DFT results

kotulskite (palladium monotelluride) (+1% biaxial strain in the (0001) plane) was studied in PBEsol, where its volume equals 21.2 Å³ per atom. In the lab, unstrained PdTe (P63/mmc) shows a volume of 21.17 Å³/atom (diffraction). Ag₄TiTe₄ (No. 121) was studied in PBEsol, where its volume equals 28.0 Å³ per atom. Within HSE06, Cu₂MnZrTe₄ (No. 42) is found to have a volume of 30.1 Å³ per atom. Within Stillinger-Weber (force field), CdZn2HgSeTe3 (Cm) is found to have a volume of 29.4 Å³ per atom. Li₂InGaSe₄ (No. 82) (at 3 GPa) was studied in PBEsol, where its volume equals 22.7 Å³ per atom. Sc₃Tl₂InSe₆ (No. 12) was studied in r2SCAN, where its volume equals 26.0 Å³ per atom. Pb₃Zn₂S₅ (No. 160) was studied in r2SCAN+rVV10+SOC, where its volume equals 24.1 Å³ per atom. Within r2SCAN+D3(BJ), SbSBr (C2/m) is found to have a volume of 27.2 Å³ per atom. In experiments on SbSBr (Pnma), the volume is 26.75 Å³/atom (diffraction). LaRuSi₃ (No. 42) was studied in r2SCAN, where its volume equals 18.1 Å³ per atom. Within PET-OMAD-S (machine-learned potential), zinc telluride (No. 216) (+1.5% biaxial strain in the (111) plane) is found to have a volume of 28.6 Å³ per atom. Measurements on unstrained ZnTe (F-43m) find a volume of 28.22 Å³/atom (diffraction). Within r2SCAN+SOC, AuSiAs (No. 160) (-3% uniaxial strain along [11-20]) is found to have a volume of 22.1 Å³ per atom. CdZnSi₂P₄ (No. 82) was studied in LDA, where its volume equals 19.7 Å³ per atom. Within revTPSS, Cs3AuCl2 (I4/mmm) is found to have a volume of 45.7 Å³ per atom. Within HISS+SOC, Rh₄AgLi (No. 47) is found to have a volume of 13.9 Å³ per atom. Within HSE06, In₂Al₃P₄Sb (No. 160) is found to have a volume of 24.2 Å³ per atom. Ga₂Sc₂AlN₅ (No. 160) (at 12 GPa) was studied in PBEsol, where its volume equals 9.4 Å³ per atom.